Calculated properties

Within r²SCAN, orthorhombic W₂Ag (Fmmm, no. 69) is found to have a V/N of 16.4 A^3/atom.
orthorhombic Ca₃SSe₂ (Immm, no. 71) was studied in GGA-PBEsol, where its heat of formation equals -2.09 eV atom⁻¹.
Within HSE, Ta2NbPt (P4/mmm) is found to have a minimum optical phonon frequency ω_min at the Γ point (imaginary modes negative) of 67.61 cm^-1.
trigonal CaInSnH (P3m1, no. 156) was studied in LDA, where its compression modulus equals 46 GPa.
monoclinic ordered Hg₀.₂₅Zn₀.₇₅Se₀.₅Te₀.₅ (Cm, no. 8) was studied in GGA-PBEsol, where its G_Hill equals 21.12 GPa, its Hill Young's modulus E_H equals 55.93 GPa, its ν_VRH equals 0.324, its polycrystalline longitudinal sound velocity equals 3.585 km/s, its transverse acoustic velocity v_T in polycrystalline form equals 1.830 km/s and its θ_D from elastic constants equals 204.4 K.
Within PET-OMAD-S (machine-learned potential), tetragonal ScNaTe₂ (P4̄2₁m, no. 113) (constrained to the ScAgTe₂ lattice) is found to have a minimum optical phonon frequency ω_min at the Γ point (imaginary modes negative) of -69.48 cm^-1.
Within r²SCAN, cubic ZrCoNiZn (F4̄3m, no. 216) (uniaxially strained by +0.5% along [111]) is found to have a minimum optical phonon frequency ω_min at the Γ point (imaginary modes negative) of 160.4 cm^-1.
GeSn4C (Cm) was studied in LDA, where its mean density of states in a window of roughly ±0.2 eV centred on E_F equals 0.146 states/eV per atom.
Within OFR2, Ta4Mo (R-3m) is found to have a V/N of 17.2 A^3/atom.
wolframite nickel tungstate (+0.75% (010) biaxial strain) was studied in r²SCAN (remark: not the ground state; without LO-TO splitting), where its highest optical phonon frequency at Γ equals 870 cm^-1. In experiments on unstrained NiWO4 (monoclinic wolframite, P2/c), the highest zone-centre phonon is 892 cm⁻¹ (single crystal, 300 K, polarized Raman scattering).
Within GGA-PBEsol, monoclinic MgGaScSe₂Te₂ (C2, no. 5) is found to have a calculated lowest direct bandgap of 1.209 eV.
triclinic BaCu₂SiS₃Se (P1, no. 1) (constrained to the BaCu₂GeS₃Se lattice) was studied in HSE, where its calculated lowest direct bandgap equals 2.457 eV.
Within GGA-PBEsol, MgHg2S3 (Cc) (+2.4% uniaxial strain along [010]) is found to have an E_strain of 2.017 meV/atom and an applied uniaxial stress (σ > 0 for tension) of 1.115 GPa.
Within rev-vdW-DF2, orthorhombic In₂CuAu (Amm2, no. 38) is found to have a mean density of states in a window of roughly ±0.2 eV centred on E_F of 0.325 states/eV per atom.
Within MACE-MPA-0 (machine-learned potential), trigonal MoTiSiC₃ (P3m1, no. 156) is found to have a heat of formation of 0.01 eV atom⁻¹.
Within r²SCAN, tetragonal VCo₃Al₂ (P4/mmm, no. 123) (uniaxially strained by +1.2% along [001]) is found to have a magnetization M of 0.38 μB/atom.
Within r2SCAN+D4, InGa6P7 (R3m) is found to have a calculated E_g of 1.53 eV.
tetragonal Ti₂TaAl₅ (I4/mmm, no. 139) was studied in PET-OMAD-S (machine-learned potential), where its compression modulus equals 118 GPa.
Within r2SCAN+SOC, IrPd3Al4 (P4/mmm) is found to have a mean density of states in a window of roughly ±0.2 eV centred on E_F of 0.265 states/eV per atom.
Within PET-OMAD-S (machine-learned potential), CaIr2SiGe (I4mm) (remark: without LO-TO splitting) is found to have a highest optical phonon frequency at Γ of 404 cm^-1.
Within GGA-PBEsol, CsGeSbBr6 (P312) (remark: doubtful) is found to have a hole effective mass (harmonic mean over directions) of 4.955 m₀.
Within r2SCAN+SOC, cubic Ti₃Ag (Pm3̄n, no. 223) is found to have a V/N of 16.7 A^3/atom. In experiments on Ti3Ag (P4/mmm), the volume is 17.31 Å³/atom (diffraction).
monoclinic NaSr₂LaTe₄ (P2/m, no. 10) was studied in GGA-PBEsol, where its compression modulus equals 35 GPa.
Within evGW0@PBEsol, GaNbO4 (I-4) is found to have a calculated E_g of 7.32 eV.
Within N12, monoclinic BaHCl₂ (P2/m, no. 10) (remark: doubtful) is found to have a hole effective mass (harmonic mean over directions) of 1.306 m₀.
monoclinic ordered Rb₀.₅Na₀.₅IO₃ (Pm, no. 6) was studied in r2SCAN+rVV10, where its V/N equals 17.5 A^3/atom.
tetragonal ordered Hf₀.₅Zr₀.₅O₂ (I4̄m2, no. 119) (at a pressure of 7.5 GPa) was studied in DD-r2SCANH, where its calculated E_g equals 6.74 eV.
rhombohedral ordered Zr₀.₂₅Ti₀.₇₅S₂ (R3̄m, no. 166) (at a pressure of 6 GPa) was studied in TM, where its V/N equals 18.3 A^3/atom.
Within TM, trigonal MgSn₂Te₃ (P3̄m1, no. 164) is found to have a heat of formation of -0.47 eV atom⁻¹.
trigonal Ge₃C (P3m1, no. 156) was studied in TM, where its heat of formation equals 0.53 eV atom⁻¹.
Within vdW-DF3-opt2, orthorhombic Sc₂ZrAuCu₂Al₃ (Amm2, no. 38) is found to have a mean density of states in a window of roughly ±0.2 eV centred on E_F of 0.677 states/eV per atom.
Within r²SCAN, tetragonal TeSe₂ (P4₁2₁2, no. 92) is found to have a minimum optical phonon frequency ω_min at the Γ point (imaginary modes negative) of 27.47 cm^-1.